First-principles data

learned potential, on a structure that it relaxed and DFT didn't run on V4ZnGe3 (I4/mcm), (101) surface finished: adsorption energy of H by a learned potential, on a structure that it relaxed and DFT didn't = -0.61 eV, adsorption energy of N by a learned potential, on a structure that it relaxed and DFT didn't = -1.27 eV, adsorption energy of H less that of N by a learned potential, on a structure that it relaxed and DFT didn't = 0.67 eV
DFT (r2SCAN) run on CrAlGe (Fdd2) finished: energy of formation = -0.05 eV per atom
DFT (r2SCAN) run on MgNb2B6 (P6/mmm) finished: density = 5.41 g/cm³, energy above competing phases = 32 meV/atom, cohesive energy = 6.34 eV/atom, states at Fermi level = 0.29 per eV per atom
DFT (r2SCAN) run on MgCuGa (Cmcm) finished: volume = 15.2 Å³ per atom
DFT (r2SCAN) run on LuPS (Pnma), (100) surface plane finished: ionization potential = 5.74 eV
DFT (r2SCAN) run on MgTeO4 (Cmmm) finished: density = 5.38 g/cm³, energy above competing phases = 21 meV/atom, cohesive energy = 4.31 eV/atom
r2SCAN+rVV10 run on MoSI (F-43m), (100) surface plane finished: semilocal ionisation energy = 5.17 eV, semilocal electron affinity = 3.91 eV
r2SCAN+U run on AcCoO3 (Pm-3m) finished: largest atomic moment = 2.03 μB, magnetisation = 0.39 T, size of the spin polarisation at Fermi level = 100 %, lead of parallel spins over the best other order = 130 meV per magnetic atom
DFT (r2SCAN) run on Re5Si3 (I4/mcm) finished: density = 15.59 g/cm³, energy above competing phases = 168 meV/atom, cohesive energy = 6.57 eV/atom, states at Fermi level = 0.62 per eV per atom [lab value: Re5Si3 (phase not stated): density 15.44 g/cm³ (X-ray)]
learned potential, on a structure that it relaxed and DFT didn't run on HfCuGe2 (P4/nmm), (112) surface plane finished: adsorption energy of H by a learned potential, on a structure that it relaxed and DFT didn't = -0.55 eV, adsorption energy of CH3 by a learned potential, on a structure that it relaxed and DFT didn't = 0.40 eV, adsorption energy of H less that of CH3 by a learned potential, on a structure that it relaxed and DFT didn't = -0.94 eV
PBE run on Rh/Ir(111) at −1% strain finished: d-band centre = -2.05 eV, lowest exchange energy with the second layer = -0.03 eV, height of OH above the scaling line = -0.06 eV, overpotential of oxygen reduction = 1.36 V
DFT (r2SCAN) run on LaIn3 (Pm-3m), H in an interstitial position (H_i) finished: binding energy of one added H atom = -0.41 eV, volume that one added H atom takes up = 5.2 Å³, change of the cell's net moment with one H atom added = 0.00 μB
DFT (r2SCAN) run on RhAuZn2 (P4/mmm) finished: energy of formation = -0.41 eV per atom
DFT (r2SCAN) run on MnNi3Ga3Si2 (Cm) finished: volume = 12.7 Å³ per atom
PET-MAD, by classical dynamics run on yttrium orthocobaltite (YCoO3) (P21/m), element: O, temperature: 1200, vacancies: 2 (remark: perhaps an upper limit) finished: log10 of O's tracer diffusion coefficient (or its upper limit) at 1200 K with 2% of its sites empty, in dynamics under a universal potential = -7.09 cm²/s
learned potential, on a structure that it relaxed and DFT didn't run on ordered CoGa0.5Al0.5 (Fm-3m), (210) surface plane finished: adsorption energy of H by a learned potential, which relaxed the structure = -0.68 eV, adsorption energy of CH3 by a learned potential, which relaxed the structure = -0.01 eV, adsorption energy of H less that of CH3 by a learned potential, which relaxed the structure = -0.67 eV
DFT (PBE) run on H2N–Si(NH)–O–Si–F surface dimer under +0.5% strain finished: strain and crowding energy = 0.52 eV per dimer, ionisation energy = 4.37 eV
DFT (r2SCAN) run on K2Li6Pd (R-3m) finished: density = 1.42 g/cm³, energy above competing phases = 59 meV/atom, cohesive energy = 1.76 eV/atom, states at Fermi level = 0.35 per eV per atom
r2SCAN+rVV10 run on Ba2Ru3ZnP4 (P42/mcm), (001) surface plane finished: work function = 1.76 eV
DFT (PBEsol) run on Zr-doped Al (dilute limit, +0.5 GPa, 520 °C) (remark: positive pressure is hydrostatic tension) finished: exchange barrier = 1.04 eV, attempt frequency = 5.48 THz
DFT (r2SCAN) run on LiAlSiO4 (I212121) finished: volume = 10.1 Å³ per atom [lab value: LiAlSiO4 (Pna21): volume 11.54 Å³/atom (diffraction)]
PBEsol run on In2O3: In2O3 with 2 Ga, 1 O and 1 Si added, and 3 In removed, in charge state −1, structure 8ea3e4 finished: energy from the start = -0.16 eV
DFT (r2SCAN) run on Th2Au (I4/mcm), (110) surface plane finished: surface energy = 1.35 J/m²
DFT (PBE) run on ThZn2 (P6/mmm), (10-11) surface plane finished: work function = 3.45 eV